First-principles data

[MACE-MPA-0 (machine-learned potential)] HfTi3Nb2N6 [P3m1]: compression modulus = 277 GPa
[r²SCAN+rVV10] B2 AgCd, cell parameters taken from MgAg: compression modulus = 118 GPa
[WC] rock-salt hafnium mononitride: compression modulus = 286 GPa; vs observed: bulk modulus = 260 GPa
[MACE-MPA-0 (machine-learned potential)] orthorhombic CNTaW [Pmm2]: compression modulus = 301 GPa
[GGA-PBE] simple cubic elemental bismuth: compression modulus = 46 GPa; vs observed: Bi (R-3m): bulk modulus = 34.23 GPa (single crystal, 4.2 K, from ultrasonic pulse-echo elastic constants)
[SevenNet-0 (machine-learned potential)] cubic barium titanium oxide [Pm-3m], at 4 GPa, relaxed from Imma: compression modulus = 177 GPa; vs observed: BaTiO3 (cubic perovskite, Pm-3m) at ambient pressure: bulk modulus = 200 GPa
[MACE-MPA-0 (machine-learned potential)] rhombohedral N7NbZr6 [R-3m]: compression modulus = 256 GPa
[DFT-LDA] orthorhombic GeSSe [I212121] (remark: doubtful: it relaxed to a cell whose proportions differ from the given one's by over 8%): compression modulus = 26 GPa
[GGA-PBE] half-Heusler PtSbSc: compression modulus = 112 GPa
[PET-OMAD-S (machine-learned potential)] monoclinic As5Nb6P [C2]: compression modulus = 160 GPa
[WC] cubic perovskite potassium magnesium trifluoride: compression modulus = 71 GPa; vs observed: bulk modulus = 75.11 GPa (perovskite, single crystal, 293 K, adiabatic, ultrasonic pulse)
[PBE+D3(BJ)] WZrS2Te2 [P-6m2]: compression modulus = 48 GPa
[DFT-LDA] L12 Mg3Sn: compression modulus = 52 GPa
[PET-OMat-S (machine-learned potential)] hexagonal CHf2N3Zr2 [P-6m2]: compression modulus = 211 GPa
[DFT-LDA] nickel (Ni): compression modulus = 265 GPa; vs observed: bulk modulus = 186 GPa (isothermal)
[GFN1-xTB (tight binding)] InGa2Al2P5 [Cm]: compression modulus = 71 GPa